Calculated properties

Task: estimate the HSE06@PBE result for HfSi<sub>2</sub>O<sub>6</sub> (C222, orthorhombic) (+5.4% [100]/[010] shear strain).
Answer: calculated band gap 6.72 eV

Task: estimate the HSE03 result for a free-standing 2D crystal of BiSbTe<sub>3</sub>.
Answer: calculated band gap 1.04 eV

Task: estimate the GW (G0W0@LDA) result for Al3P2As (P3m1) (+0.75% biaxial strain in the (10-10) plane).
Answer: calculated band gap 1.76 eV

Q: What does rev-vdW-DF2 give for Ti<sub>4</sub>ZrHfN<sub>6</sub> (C2, monoclinic) (+2.25% [001]/[010] shear strain)?
A: The calculated band gap is 0.00 eV.

Q: What does GW (G0W0@PBE) give for zinc-blende BP (F-43m)?
A: The calculated band gap is 1.93 eV.
In the lab, BP (F-43m) shows a band gap of 2.0 eV (300 K).

Task: estimate the PBE0@PBE result for Ge<sub>3</sub>Si<sub>13</sub> (Cm, monoclinic) (uniaxial strain ε = -1% along [100]).
Answer: calculated band gap 1.64 eV

Task: estimate the LDA result for GaCuSe<sub>2</sub> (P4/mmm, tetragonal) (uniaxial strain ε = +3% along [001]).
Answer: calculated band gap 0.00 eV
Measurements on unstrained GaCuSe2 (I-42d) find a band gap of 1.6 eV.

Task: estimate the PBE0 result for 2H-WSe<sub>2</sub> (P6<sub>3</sub>/mmc, hexagonal).
Answer: calculated band gap 2.01 eV
As measured, it has a band gap of 1.3 eV (2H, time-resolved ARPES).

Q: What does PBE0 give for SnZnCu<sub>2</sub>Se<sub>4</sub> (I-42m, tetragonal) (at p = 8 GPa)?
A: The calculated band gap is 1.52 eV.
Experiment gives SnZnCu2Se4 (kesterite, I-4) at ambient pressure a band gap of 1.0 eV (approximate value).

Task: estimate the PBE result for NiPt<sub>2</sub>Co (Cm, monoclinic) (uniaxial strain ε = -1.5% along [100]).
Answer: calculated band gap 0.00 eV

Task: estimate the PW91 result for skutterudite CoP<sub>3</sub>.
Answer: calculated band gap 0.00 eV
Measurements on it find an optical gap of 0.45 eV (at an unstated temperature).

Q: What does LDA give for ScAuAsCl (P3m1, trigonal) (remark: doubtful: it relaxed to a cell whose proportions differ from the given one's by over 8%)?
A: The calculated band gap is 0.00 eV.

Task: estimate the r2SCAN+rVV10 result for Ge<sub>4</sub>SSe<sub>3</sub> (Pmm2, orthorhombic).
Answer: calculated band gap 0.54 eV
When GeS0.25Se0.75 (alloy, Pnma) is measured, the band gap is 1.27 eV (nanostructure, diffuse reflectance).

Task: estimate the PBE result for high quartz (SiO<sub>2</sub>) (+2.4% biaxial strain in (0001), no Poisson relaxation).
Answer: calculated band gap 5.37 eV
Measurements on unstrained SiO2 (phase not stated) find a band gap of 8.8 eV.

Q: What does GW (G0W0@PBE) give for HgMgSe<sub>2</sub> (P3m1, trigonal) (uniaxial strain ε = -2.25% along [1-100])?
A: The calculated band gap is 0.77 eV.

Q: What does PBE give for SnHfO<sub>4</sub> (Cmmm, orthorhombic) (uniaxial strain ε = +2% along [010])?
A: The calculated band gap is 2.34 eV.